With PBE+D3, we obtain for neutral v_Bi in a sheet of BiInBr6 (supercell of 32 atoms at an in-plane biaxial strain of +2.4%) a computed widest gap in the density of states around EF of 1.915 eV and a computed energy separation between the highest filled and lowest empty states of 0.603 eV. Experiment gives MnCr2O4 (Fd-3m) a band gap of 2.5 eV (single crystal, 10 K, optical conductivity onset from reflectivity). With AM05, we obtain for manganese(II) chromite in #216 a computed widest gap in the density of states around EF of 0.562 eV and a computed energy separation between the highest filled and lowest empty states of 0.562 eV. In experiments on undoped HfO2 (phase not stated), the band gap is 5.6 eV. With GGA-PBE, we obtain for N substituting for O in rutile HfO2 in P42/mnm (6.25% N) a computed widest gap in the density of states around EF of 2.805 eV and a computed energy separation between the highest filled and lowest empty states of 0.794 eV. Calculations on a neutral W vacancy (4-fold site) in NaInW2O8 in P2 (24-atom cell) with LDA yield a computed widest gap in the density of states around EF of 2.860 eV and a computed energy separation between the highest filled and lowest empty states of 2.860 eV. With HSE06+D3(BJ)-ATM, we obtain for a neutral O vacancy (site 2 of 10) in YScSiO5 in C2 (32-atom cell) a computed widest gap in the density of states around EF of 4.100 eV and a computed energy separation between the highest filled and lowest empty states of 2.174 eV. With rev-vdW-DF2, we obtain for neutral S_Se (next to 3 W) in W3MoS6Se2 in #8 (periodic cell with 36 atoms) a computed widest gap in the density of states around EF of 0.786 eV and a computed energy separation between the highest filled and lowest empty states of 0.786 eV. Calculations on Se_S in orthorhombic iron disulphide (substituted fraction x = 1/16) with r²SCAN yield a computed widest gap in the density of states around EF of 1.238 eV and a computed energy separation between the highest filled and lowest empty states of 1.238 eV. With GGA-PBE, we obtain for Cl_Se in Mg3SeTe2 in #12 (x_Cl = 12.5%) a computed widest gap in the density of states around EF of 0.503 eV and a computed energy separation between the highest filled and lowest empty states of 0.000 eV. In experiments on W0.75Mo0.25S2 (alloy, P63/mmc), the band gap is 2.27 eV (1 layer, 300 K, scanning tunnelling spectroscopy). With GGA-PBEsol, we obtain for Nb_W (site 2 of 3) in ordered W0.75Mo0.25S2 in #25 (substituted fraction x = 1/6) a computed widest gap in the density of states around EF of 0.477 eV and a computed energy separation between the highest filled and lowest empty states of 0.000 eV. With PBE+rVV10L, we obtain for rhombohedral Ca3SiO5 in R3m a computed widest gap in the density of states around EF of 3.264 eV and a computed energy separation between the highest filled and lowest empty states of 3.264 eV. With PBE+D3(BJ), we obtain for neutral Se_Zr (next to 6 Se) in Zr3S2Se4 in #164 (periodic cell with 36 atoms) a computed widest gap in the density of states around EF of 0.285 eV and a computed energy separation between the highest filled and lowest empty states of 0.285 eV. Calculations on N_O (4-fold site) in MgCdSn2O6 in #146 (x_N = 16.7%) with LDA yield a computed widest gap in the density of states around EF of 0.763 eV and a computed energy separation between the highest filled and lowest empty states of 0.000 eV. Measurements on MgF2 (P42/mnm) find a band gap of 12.4 eV (reflectance). Calculations on magnesium difluoride in #74 with HSE06@PBE yield a computed widest gap in the density of states around EF of 8.561 eV and a computed energy separation between the highest filled and lowest empty states of 8.561 eV. With rVV10, we obtain for ordered Ge0.3125Si0.6875 in #6 a computed widest gap in the density of states around EF of 0.474 eV and a computed energy separation between the highest filled and lowest empty states of 0.474 eV. Measurements on KYS2 (R-3m) find a band gap of 4.01 eV (doped, band edge in photoluminescence excitation). Calculations on As_S in KYS2 in #166 (x_As = 7.14%) with GGA-PBE yield a computed widest gap in the density of states around EF of 1.646 eV and a computed energy separation between the highest filled and lowest empty states of 0.000 eV. Calculations on K substituting for Rb in cubic RbCdF3 in Pm-3m (1 in 8) with LDA yield a computed widest gap in the density of states around EF of 2.800 eV and a computed energy separation between the highest filled and lowest empty states of 2.800 eV.